PET-OMAD-S (machine-learned potential) gives In2Ga2PAs3 [P3m1] (+1.2% uniaxial strain along [0001]) a volume per atom of 24.9 Å³ per atom.
LCBOP (force field) predicts that C [Fd-3m, cubic] ((110) biaxial strain, ε = -3%) has a volume per atom of 5.3 Å³ per atom. As measured, unstrained C (Fd-3m) has a volume of 5.67 Å³/atom (293 K, diffraction).
TM predicts that Ca2RhAl3 intermetallic [R-3m, rhombohedral] has a volume per atom of 19.3 Å³ per atom.
r2SCAN gives YAsO2F2 [P-4m2] a volume per atom of 12.7 Å³ per atom.